According to HSE06 hybrid DFT, SrCaAuP in No. 216 has a calculated minimum direct band gap of 1.002 eV.

According to DFT (PBEsol), LiTiRhGe in No. 216 has an isotropic Poisson ratio (VRH) of 0.286, a polycrystalline longitudinal sound velocity of 6.036 km s⁻¹, a polycrystalline shear wave velocity of 3.302 km s⁻¹ and a θ_D from elastic constants of 462.0 K.

At the HSE06 hybrid DFT level, Ca4AuCu in No. 97 shows a density of states N(E) averaged over approximately E_F ± 0.2 eV of 0.587 states/eV per atom.

According to PET-OMAD-S+D3(BJ) (machine-learned potential), H5NBr2 in Imm2 (at 6 GPa) has a frequency of the lowest Γ-point optical mode (negative values denote imaginary frequencies) of 83.46 cm-1.

At the PET-MAD-S 1.6 (machine-learned potential) level, AuGaTe2 in No. 122 (keeping the AgGaTe2 lattice) shows a frequency of the lowest Γ-point optical mode (negative values denote imaginary frequencies) of 10.07 cm-1.

According to PET-MAD-S 1.6 (machine-learned potential), HfZr5N6 in P-6m2 has a polycrystalline shear modulus in the Voigt-Reuss-Hill approximation of 168.5 GPa, a polycrystalline Young's modulus (Hill) of 408.8 GPa, an elastic stiffness coefficient c11 of 474.6 GPa, an elastic stiffness coefficient c12 of 106.1 GPa, an elastic stiffness coefficient c13 of 114.2 GPa and an elastic stiffness coefficient c33 of 523.9 GPa.

At the DFT-LDA level, ordered In0.5Ga0.5P in No. 65 shows a calculated bandgap of 0.9 eV. Experiment gives In0.5Ga0.5P (alloy, F-43m) a band gap of 1.9 eV (295 K).

At the PET-OMat-S (machine-learned potential) level, Fe4Al3Si in No. 123 (remark: without LO-TO splitting) shows a top zone-centre optical mode of 364 cm-1.

At the r2SCAN-L level, V2CoC in No. 160 shows a density of states N(E) averaged over approximately E_F ± 0.2 eV of 0.866 states/eV per atom, a mean Fermi speed of 1.946 10⁵ m/s, a spin polarization ratio near the Fermi energy of -5.16 % and a largest single-site spin moment (m_max) of 0.993 μB.

At the rVV10 level, Si2Sb2TeSe5 in P1 shows a hole conductivity effective mass (directional harmonic mean) of 0.330 m_0, a polycrystalline shear modulus in the Voigt-Reuss-Hill approximation of 14.03 GPa, a polycrystalline Young's modulus (Hill) of 36.28 GPa, a maximum phonon frequency at Γ (simulation cell) of 501.4 cm-1, a mixing energy relative to SiSbTe3 and SiSbSe3 in the R-3 structure of 3.250 meV/atom and an isotropic Poisson ratio (VRH) of 0.293.

At the BLYP level, MoF3 in R-3c (remark: not the ground state) shows a formation energy from the elements of -2.6 eV/atom.

At the r2SCAN meta-GGA level, BeZnGe2N4 in No. 82 shows a hole conductivity effective mass (directional harmonic mean) of 0.525 m_0.

According to HSE06 hybrid DFT, ordered GaP0.5Sb0.5 in No. 160 has a calculated bandgap of 0.3 eV.

According to PBEsol+DMFT, Ta3W2Ti in No. 123 has a largest lasting magnetic moment of any d shell in the paramagnetic regime of 0.244 μB, a largest equal-time local magnetic moment of any d shell of 1.633 μB and a quasiparticle mass renormalization of 1.071.

According to HSE06 hybrid DFT, LaAlSe2 in No. 31 has a calculated bandgap of 1.7 eV.

According to rVV10, BiSbSe3 in No. 31 has a hole conductivity effective mass (directional harmonic mean) of 0.756 m_0, a maximum phonon frequency at Γ (simulation cell) of 191.1 cm-1 and a mixing energy relative to Sb2Se3 and Bi2Se3 in the Pnma structure of 4.595 meV/atom.